pseudobrookite-type FeTi2O5: theory against experiment

Néel temperature
- calculated, r²SCAN+U: 15 K
- measured: 41.8 K (with Fe and Ti partly mixed on their sites, by muon-spin rotation, on single crystals)

Volume
- calculated, PBE: 11.68 Å³/atom
- calculated, r2SCAN: 11.45 Å³/atom
- calculated, r²SCAN+U: 11.62 Å³/atom
- calculated, HSE06: 11.46 Å³/atom
- calculated, PBEsol: 11.3 Å³/atom
- calculated, PET-OMat-S (machine-learned potential): 11.96 Å³/atom
- measured: 11.62 Å³/atom (diffraction)